When SrLaH5 (P4/mmm) is calculated with r²SCAN, the V/N is 13.0 Å^3/atom.
When CuScS2 (P3m1) is calculated with r2SCAN+rVV10, the V/N is 17.9 Å^3/atom. When it is measured, the volume is 18.40 Å³/atom (diffraction).
When cubic antiperovskite Ca3SiO is calculated with PBE, the V/N is 21.0 Å^3/atom. Measurements on Ca3SiO (Pnma) find a volume of 20.98 Å³/atom (diffraction).
When KRhGe (Pnma) is calculated with r²SCAN, the V/N is 28.9 Å^3/atom.